Simulation summary

* PbSSeSn, 2D sheet, biaxially strained in plane by +1.5%: r2SCAN (remark: doubtful) electron affinity χ 2.58 eV
* gamma-silicon nitride, biaxially strained by +0.75% in the (001) plane: r2SCAN volume per atom 8.3 Å³/atom; vs observed: unstrained Si3N4 (P63/m): volume 10.40 Å³/atom (295 K, diffraction)
* scandium oxide (Sc<sub>2</sub>O<sub>3</sub>) (space group R-3c): SevenNet-l3i5 (machine-learned potential) volume per atom 12.0 Å³/atom; vs observed: Sc2O3 (Ia-3): volume 11.96 Å³/atom (diffraction)
* Al<sub>2</sub>B<sub>2</sub>N<sub>3</sub>Sb (space group Amm2), at p = 6 GPa: PBEsol cell parameter a 2.889 Å, unit-cell parameter b 7.508 Å, unit cell dimension c 9.724 Å, density 3.768 g/cm³, mean nearest-neighbor separation 1.642 Å, minimum first-shell distance around B 1.430 Å
* Al<sub>8</sub>La<sub>2</sub>Ru (space group P4/mmm): PW91 DOS within ~0.4 eV of E<sub>F</sub> 0.380 states/eV per atom
* Li<sub>9</sub>Si<sub>4</sub> (space group P6<sub>3</sub>/mmc), constrained to the Li<sub>9</sub>Ge<sub>4</sub> lattice: RPBE DOS within ~0.4 eV of E<sub>F</sub> 0.216 states/eV per atom
* kesterite-type CZTS, biaxially strained by -0.8% in the (001) plane: r2SCAN volume per atom 19.7 Å³/atom; vs observed: unstrained Cu2ZnSnS4 (I-4): volume 20.02 Å³/atom (293 K, diffraction)
* hexagonal close-packed osmium, at p = 7.5 GPa: PBE DOS within ~0.2 eV of E<sub>F</sub> 0.576 states/eV per atom, mean Fermi velocity ⟨v<sub>F</sub>⟩ 8.162 10⁵ m/s
* In<sub>6</sub>SSe<sub>5</sub> (space group Cm): HSE06@PBE computed energy band gap 0.93 eV
* CoPtSi2 (space group P4/mmm): PET-OMat-S (machine-learned potential) (remark: doubtful: it relaxed to a cell whose proportions differ from the given one's by over 8%) second-order elastic constant C<sub>44</sub> 15.29 GPa, ν<sub>VRH</sub> 0.466, aggregate compressional wave velocity V<sub>P</sub> 4.480 km/s, polycrystalline transverse sound velocity 1.130 km/s, Debye temperature from elastic constants 164.9 K
* Zr2Ti2Hf3Si5 (space group C2), at 4.5 GPa: r2SCAN first-shell Si bond distance (max.) 3.587 Å, volume change -3.294 %
* SbSc<sub>5</sub>Se<sub>9</sub>, 2D sheet: PBEsol mean nearest-neighbor separation 2.635 Å, thickness between the outermost atoms 6.486 Å, cell parameter a 3.841 Å, unit-cell parameter b 20.05 Å, average Sc-site bond length (6 nearest neighbors) 2.706 Å
* nitratine (sodium nitrate) (space group R-3c): revPBE computed minimum direct energy gap 3.431 eV
* HfS<sub>8</sub>Sn<sub>3</sub> (space group P-4m2): PBEsol volume per atom 21.8 Å³/atom
* Ag3FBr2 (space group P-3m1): RPBE frequency of the lowest Γ-point optical mode (negative values denote imaginary frequencies) 26.50 cm-1
* CHf<sub>6</sub>N<sub>5</sub> (space group P-3m1), -1% uniaxial deformation along [1-100]: r2SCAN volume per atom 11.6 Å³/atom